Hf1 O2 (space group #137), under biaxial strain of -0.75% in the (001) plane
functional: PBE
remark: without LO-TO splitting
ω_max(Γ): 675 cm⁻¹
observed: unstrained Hf1 O2 (P21/c): highest zone-centre phonon = 773 cm⁻¹ (Raman scattering)

Al1 Nb1 O4 (space group #30)
functional: WC
calculated energy gap: 3.13 eV